formula	symmetry	system	experiment	functional	remark	result
cubic Ir₄N	Pm3̄m, #221	cell parameters taken from Co₄N	-	DFT-LDA	-	theoretical energy gap 0.00 eV
AlVO4	F-43m	at 4.5 GPa	-	GGA-PBEsol	-	minimum optical phonon frequency ω_min at the Γ point (imaginary modes negative) -117.5 1/cm
trigonal Zn₄S₂SeTe	P3m1, #156	-	-	revTPSS	-	V/N 22.4 Å^3/atom
SiO2	C2	-2.4% biaxial strain in the (010) plane	unstrained SiO2 (P42/mnm): optical gap 8.75 eV (single crystal, 290 K, optical absorption threshold)	HSE	-	theoretical lowest direct band-gap energy E_dir 7.589 eV
RbMgCsF4	I4mm	-	-	HSE	-	theoretical energy gap 8.23 eV
monoclinic Zn₂SrBa₃P₂Sb₂	Pm, #6	-	-	GGA-PBEsol	without LO-TO splitting	highest phonon wavenumber at q = 0 (without LO–TO splitting) 350 1/cm
monoclinic AuAgSr₂O₄	C2/m, #12	-	-	r²SCAN+D4	doubtful	mean high-frequency relative permittivity 8.281; orientationally averaged refractive index in the long-wavelength limit 2.878
rhombohedral ZnCdBe₂Se₄	R3m, #160	-	-	MS-PBEl	-	E_f -0.64 eV atom⁻¹
Rb2Na2HgAs2	R-3m	-	-	GGA-PBEsol	doubtful	static dielectric constant 9.1
In5As3SO2	Pmm2	-	-	PET-OMat-S (machine-learned potential)	-	V/N 27.3 Å^3/atom
rhombohedral ScTlF₆	R3̄, #148	under 10 GPa	-	r²SCAN	without LO-TO splitting	highest phonon wavenumber at q = 0 (without LO–TO splitting) 601 1/cm
tetragonal GaIn₂P₂Sb	I4̄m2, #119	-	-	r²SCAN	-	minimum optical phonon frequency ω_min at the Γ point (imaginary modes negative) 42.78 1/cm; average κL at 300 K 12.14 W/(m·K); lattice thermal conductivity perpendicular to the c axis at 300 K 14.12 W/(m·K); mean κ_lat of the monoisotopic crystal at T = 300 K 12.25 W/(m·K)
tetragonal zircon BiVO4	I41/amd	+1.5% biaxial strain in the (001) plane	unstrained BiVO4 (I41/amd): volume 14.63 Å³/atom (diffraction)	PET-OMAD-S (machine-learned potential)	-	V/N 14.5 Å^3/atom
SrHfO3	Cmcm	+2% biaxial strain in the (001) plane, other dimensions held	unstrained SrHfO3 (cubic perovskite, Pm-3m): band gap 6.1 eV	HSE	-	theoretical energy gap 5.56 eV
YLaPdCu	F-43m	on the lattice of YScPdCu	-	r²SCAN	-	mean nearest-neighbour distance 2.930 Å; average La-site bond length (8 nearest neighbors) 2.930 Å
WV3S8	P-6m2	on the lattice of WMo3S8	-	r²SCAN+D3(BJ)	without LO-TO splitting	highest phonon wavenumber at q = 0 (without LO–TO splitting) 448 1/cm
cubic Hf₃CdN₄	Pm3̄m, #221	-	-	PET-OMAD-S (machine-learned potential)	-	speed of sound (longitudinal, polycrystalline) 5.961 km/s; polycrystalline transverse sound velocity 3.461 km/s; Debye characteristic temperature from elastic data 503.6 K
hcp Pd	-	-	Pd (Fm-3m): volume 14.75 Å³/atom (diffraction)	r²SCAN	-	V/N 15.1 Å^3/atom
rhombohedral InSc₂N	R3̄m, #166	-	-	r²SCAN	-	in-plane ρ0 × λ (⊥ c) 10.55 10⁻¹⁶ Ω m²; ρλ along the c-axis 27.11 10⁻¹⁶ Ω m²
hexagonal ZnAgTi	P6̄m2, #187	-	-	GGA-PBEsol	-	Debye characteristic temperature from elastic data 301.9 K
hexagonal Ga₂S₃	P6₁, #169	under biaxial strain of +2% in the (0001) plane, other dimensions fixed	-	r²SCAN	doubtful: two programs disagree under PBEsol	mean nearest-neighbour distance 2.254 Å; smallest first-neighbour distance of gallium 2.210 Å
rhombohedral Ga₆InN₅As₂	R3m, #160	-	-	r²SCAN+D3(BJ)	-	DOS near EF (about ±0.4 eV) 0.103 states/eV per atom
rhombohedral AgLi₄I₅	R3m, #160	-	-	r²SCAN	-	minimum optical phonon frequency ω_min at the Γ point (imaginary modes negative) 15.92 1/cm; mean high-frequency relative permittivity 3.304; orientationally averaged refractive index in the long-wavelength limit 1.818; birefringence (ne − no) -0.016
monoclinic NbP₄	C2/c, #15	-	-	HSE	-	theoretical energy gap 0.00 eV